{"compound": "B1 PbS", "method": "PBEsol", "cell volume per atom [Å^3/atom]": 25.7, "observed": "volume = 25.91 Å³/atom (150 K, diffraction)"}
{"compound": "Cu3AgNi2", "space_group": "Pm, no. 6", "system": "+2.4% biaxial strain in the (001) plane", "method": "LDA", "cell volume per atom [Å^3/atom]": 11.8}
{"compound": "Al", "method": "PET-MAD-S 1.6 (machine-learned potential)", "GH [GPa]": 31.52, "Hill Young's modulus EH [GPa]": 83.97, "polycrystalline Poisson's ratio ν (Hill average)": 0.332, "polycrystalline longitudinal sound velocity [km s⁻¹]": 6.675, "aggregate shear-wave velocity VS [km s⁻¹]": 3.348, "θD from elastic constants [K]": 444.3, "observed": "shear modulus = 25 GPa (approximate), Young's modulus = 69 GPa (wire), Poisson's ratio = 0.345 (isotropic), longitudinal speed of sound = 6.4 km/s (plate (bulk) velocity), transverse speed of sound = 3100 m/s, or 3.1 km/s (fcc, 293 K), Debye temperature = 375 K"}
{"compound": "Ta3LaBa3O12", "space_group": "R3m, no. 160", "method": "AM05", "formation energy per atom [eV/atom]": -3.17}
{"compound": "wurtzite SiGe", "space_group": "P6_3mc, no. 186", "method": "SevenNet-l3i5 (machine-learned potential)", "cell volume per atom [Å^3/atom]": 21.9}
{"compound": "AlGaInN3", "space_group": "P3m1, no. 156", "system": "at 6 GPa", "method": "PBE", "ΔV/V0 [%]": -3.509}
{"compound": "rock-salt BaS", "system": "+1.5% biaxial strain in the (001) plane, other dimensions held", "method": "HSE06@PBE", "calculated lowest direct bandgap [eV]": 3.219, "observed": "unstrained BaS (NaCl structure, Fm-3m): smallest direct gap = 3.94 eV (2 K, at X)"}
{"compound": "GaCdInO4", "space_group": "R3m", "system": "on the lattice of ScCdInO4", "method": "r2SCAN", "calculated bandgap energy [eV]": 0.97}
{"compound": "Ni4CdZnO8", "space_group": "F-43m, no. 216", "method": "PET-OMat-S (machine-learned potential)", "cell volume per atom [Å^3/atom]": 11.0}
{"compound": "Al2GaSbAs2", "space_group": "I-4m2, no. 119", "system": "at 2 GPa", "method": "r²SCAN+D3(BJ)", "directionally averaged hole effective mass (harmonic mean) [m_e]": 0.208}
{"compound": "Ca2Sr2As2O", "space_group": "Cmm2, no. 35", "system": "-1% biaxial strain in the (100) plane", "method": "r2SCAN", "directionally averaged hole effective mass (harmonic mean) [m_e]": 0.572, "strain energy Es [meV/atom]": 1.966, "mean in-plane stress σ∥ (positive = tensile) [GPa]": -1.201}
{"compound": "ZrSiGe", "space_group": "F222, no. 22", "system": "on the lattice of TiSiGe", "method": "r2SCAN", "mean nearest-neighbour distance [Å]": 2.565, "Zr-site bond length averaged over the 10 nearest neighbours [Å]": 2.735}
{"compound": "cubic Laves phase Pd2Sr", "method": "PBEsol", "remark": "without LO-TO splitting", "ω_max(Γ) [cm⁻¹]": 221}
{"compound": "Ni3PtGeSi3", "space_group": "Pm, no. 6", "system": "-1% biaxial strain in the (010) plane", "method": "PBEsol", "density of states N(E) averaged over approximately EF ± 0.2 eV [states/eV per atom]": 0.299}
{"compound": "Ni6CoMn", "space_group": "P4/mmm, no. 123", "system": "+1.6% biaxial strain in the (001) plane", "method": "SevenNet-0 (machine-learned potential)", "strain energy Es [meV/atom]": 3.092, "mean in-plane stress σ∥ (positive = tensile) [GPa]": 2.700}
{"compound": "RuCoAl2", "space_group": "Fm-3m", "method": "PBEsol", "mean magnitude of the group velocity on the Fermi surface [10⁵ m/s]": 4.582}